First-principles data

TiMo$_{3}$S$_{2}$Te$_{6}$ in P3m1, pressurized to 1.5 GPa by MVS => calculated band gap 0.0 eV
hafnium sulfide (HfS$_{2}$) in P$\bar{6}$m2 by r2SCAN+D3(BJ) => calculated band gap 0.6 eV; vs measured: HfS2 (P-3m1): band gap 1.7 eV
Ni2MnFe in Pmmm by mBEEF => calculated band gap 0.0 eV
intermetallic HfZrZn$_{2}$Ga$_{4}$ in I4/mmm, (110) biaxial strain, ε = -0.5% by BLYP => calculated band gap 0.0 eV
magnesium lanthanum tantalum oxide (Mg$_{2}$LaTaO$_{6}$) in R$\bar{3}$, +3% strain along the [11$\bar{2}$0] axis, no transverse cell relaxation by HSE06 => calculated band gap 5.7 eV
TiAg6Al5 in Cmmm by PBEsol+DMFT => calculated band gap 0.0 eV
WCoRu3 in Cm, +1% uniaxial strain along [001] by vdW-DF => calculated band gap 0.0 eV
sodium lanthanum tantalum oxide (NaLa$_{2}$TaO$_{6}$) in P2$_{1}$/c, (001) biaxial strain, ε = -1.5% by WC => calculated band gap 4.1 eV
LiH$_{3}$N$_{3}$C$_{3}$O$_{3}$Cl in R3m by HSE06 => calculated band gap 6.4 eV
Rh6CoNiAl8 in I4/mmm by r2SCAN+rVV10 => calculated band gap 0.0 eV
W2MoSe4Te2 in P-6m2 by TASK => calculated band gap 0.9 eV
niobium vanadium telluride (Nb$_{3}$V$_{2}$Te$_{4}$) in Cm, constrained to the Ta$_{2}$Nb$_{3}$Te$_{4}$ lattice by HSE06 => calculated band gap 0.0 eV
rubidium potassium gold antimonide (Rb$_{2}$KAu$_{3}$Sb$_{2}$) in R$\bar{3}$m by B1WC => calculated band gap 1.8 eV
tin platinum oxide (SnPt$_{2}$O$_{6}$) in C2/m by HSE06+D3 => calculated band gap 3.3 eV
intermetallic TiPt$_{7}$ in Fm$\bar{3}$m by WC => calculated band gap 0.0 eV
strontium platinum cobalt silicide (Sr$_{2}$PtCoSi$_{2}$) in P$\bar{4}$m2 by HSE06 => calculated band gap 0.0 eV